DFT results

compound & space group & system & method & remark & result & experiment \\
\hline
SnSiO4 & P4122 & - & PBEsol+D3(BJ) & doubtful: it includes the strain energy of another functional's geometry & energy per atom referenced to the F-43m atomic arrangement 17.82 meV per atom & - \\
tungsten germanide W$_{7}$Ge & #139 & - & WC & - & average DOS within approximately ±0.2 eV of the Fermi level 0.527 states/eV per atom & - \\
cesium sodium phosphide CsNa$_{2}$P & #160 & - & SevenNet-0 (machine-learned potential) & - & K$_{0}$ 14 GPa & - \\
MgLi$_{5}$ intermetallic & #189 & - & SCAN & doubtful: it includes the strain energy of another functional's geometry & formation energy from the elements -0.02 eV atom⁻¹ & - \\
Ga$_{4}$Al$_{2}$SbPAs$_{4}$ & #8 & - & r2SCAN+rVV10 & - & m$_{e}$* 0.10 m0 & - \\
Ba$_{3}$SSe$_{2}$ & #164 & ε$_{biax}$ = -1% in the (11-20) plane & HSE & - & theoretical minimum vertical band gap 3.081 eV; E$_{strained}$ − E$_{unstrained}$ 1.348 meV per atom; average in-plane stress (tensile positive) -0.804 GPa & - \\
Na2PbF2I4 & I4/mmm & - & r²SCAN & - & orientationally averaged effective hole mass (harmonic average) 0.784 m0 & - \\
MgCu2SiS4 & Pmn21 & +1.5% biaxial strain in the (100) plane & CAM-B3LYP & - & theoretical minimum vertical band gap 5.997 eV & unstrained MgCu2SiS4 (Pmn21): band gap = 3.2 eV (powder, UV/Vis/NIR diffuse reflectance) \\